Simulation summary

MEAM (force field) run on MnCr (space group #123), 3:3 superlattice finished: V/N = 12.2 Å^3/atom
MS-B86bl run on PtIn2 (space group #225) finished: V/N = 21.8 Å^3/atom [measured: volume 21.48 Å³/atom (diffraction)]
DFT (LDA) run on SnSiO4 (space group I41/a) finished: V/N = 9.5 Å^3/atom
EAM (force field) run on Ti2Cu5Ni5 (space group #47), 1:1 superlattice finished: V/N = 12.1 Å^3/atom